- ordered In0.8Al0.2As (I-4m2, No. 119), -2.4% [100] uniaxial strain: optB88-vdW V/N 27.8 Å³/atom
- WRe3 (Pmma, No. 51): PET-OMAD-S (machine-learned potential) V/N 15.0 Å³/atom
- ordered Ge0.5Sn0.5PbC (P3m1, No. 156): rev-vdW-DF2 V/N 22.4 Å³/atom
- Mn3SnC (Pm-3m, No. 221): r2SCAN (remark: doubtful) V/N 14.3 Å³/atom
- ordered Sr0.875Ca0.125TiO3 (Pm-3m, No. 221), +1% isotropic strain within the (111) plane: PBE V/N 12.3 Å³/atom
- Co2Ag3Cu11 (P3m1, No. 156), -2.4% [0001] uniaxial strain: MACE-MPA-0 (machine-learned potential) V/N 13.0 Å³/atom
- TiZr2TaSe8 (C2/m, No. 12), -1.5% isotropic strain within the (100) plane: GFN1-xTB (tight binding) (remark: doubtful: it relaxed to a cell whose proportions differ from the given one's by over 8%) V/N 20.9 Å³/atom
- ZrTiO4 (Cmmm), +0.8% biaxial strain in the (100) plane: PBE V/N 12.0 Å³/atom
- half-Heusler TiCoSb: SevenNet-0 (machine-learned potential) V/N 17.1 Å³/atom
- ordered In0.25Ga0.25Al0.5Sb0.25As0.75 (Pm, No. 6), at 2 gigapascals: PBEsol V/N 24.9 Å³/atom
- cubic NaMgF3: PBEsol V/N 11.9 Å³/atom; vs experiment: NaMgF3 (Pnma): volume = 11.20 Å³/atom (175 K, diffraction)
- Co3PtNi3 (R3m, No. 160): PBEsol V/N 11.3 Å³/atom
- AlSiGeNbO8 (I-4m2, No. 119): MACE-MPA-0 (machine-learned potential) V/N 10.5 Å³/atom
- Ba3ZrSn2O9 (P4/mmm): r2SCAN V/N 14.4 Å³/atom
- AuReO4 (I4_1/a, No. 88): PBEsol+U V/N 13.3 Å³/atom
- K2Au2GeSe4 (Fddd): r2SCAN V/N 28.6 Å³/atom
- ordered W0.2Mo0.8As0.8P0.2 (Cm, No. 8), +2.4% isotropic strain within the (001) plane: LDA V/N 15.9 Å³/atom
- Ge2ZrTiO6 (P4mm): PBE V/N 13.9 Å³/atom
- ordered Ge1.5Si1.5N4 (C2, No. 5), +2.4% [001] uniaxial strain: MACE-MPA-0 (machine-learned potential) V/N 10.8 Å³/atom
- Ba2LaSbO6 (C2/m): PBE V/N 16.5 Å³/atom
- ordered Sn0.5Ge0.5Si2N4 (Pm, No. 6), +1.5% [001] uniaxial strain: SevenNet-0 (machine-learned potential) V/N 12.0 Å³/atom
- AgCu3Ni2Sn2 (R3m): PBE V/N 14.8 Å³/atom
- ordered Mg0.75Hg0.25O (Cmmm, No. 65), -1.5% isotropic strain within the (100) plane: PBE V/N 10.9 Å³/atom
- ScInGaN3 (P3m1, No. 156): PET-OMAD-S (machine-learned potential) V/N 11.0 Å³/atom
- ZnRuP2 (R3m), +2.4% biaxial strain in the (0001) plane: PET-OMat-S (machine-learned potential) V/N 19.4 Å³/atom
- BaI2 (Fm-3m, No. 225): PBEsol V/N 45.2 Å³/atom; vs experiment: BaI2 (Pnma): volume = 42.18 Å³/atom (diffraction)
- Pt3NiGeSi3 (Pm, No. 6), at 12 gigapascals: PET-OMat-S (machine-learned potential) V/N 14.0 Å³/atom
- WReO6 (P4/mmm, No. 123), -1.2% isotropic strain within the (001) plane: PBE V/N 13.4 Å³/atom
- B1 AgBr: PBE V/N 25.3 Å³/atom; vs experiment: volume = 24.07 Å³/atom (diffraction)
- Ag5PS4I2 (Amm2), +1% biaxial strain in the (001) plane: PET-OMat-S (machine-learned potential) V/N 25.0 Å³/atom
- Na3VGe2O7 (P6_3/mmc, No. 194): PBE+U V/N 15.1 Å³/atom
- SnSb2O6 (R3, No. 146), R3-ordered, unlike-pair fraction 45%: PBEsol V/N 15.3 Å³/atom